How well do first-principles methods describe Ruddlesden–Popper Sr3Co2O5Cl2?

Volume. Calculations give 14.8 Å³/atom with PBE+D3(BJ), 15.25 Å³/atom with r2SCAN, 14.53 Å³/atom with PBEsol, 14.77 Å³/atom with rev-vdW-DF2, 14.88 Å³/atom with r2SCAN+U+rVV10, 14.98 Å³/atom with r2SCAN+rVV10 and 16.49 Å³/atom with MACE-MPA-0 (machine-learned potential). In the lab it is 15.33 Å³/atom (diffraction).

Lattice constant a. Calculations give 3.833 Å with rev-vdW-DF2, 3.801 Å with PBEsol and 3.838 Å with PBE+D3(BJ). In the lab it is 3.914 Å (diffraction) and 3.891 Å (diffraction).

Lattice constant c. Calculations give 24.12 Å with rev-vdW-DF2, 24.11 Å with PBE+D3(BJ) and 24.14 Å with PBEsol. Measurements give 23.875 Å (diffraction).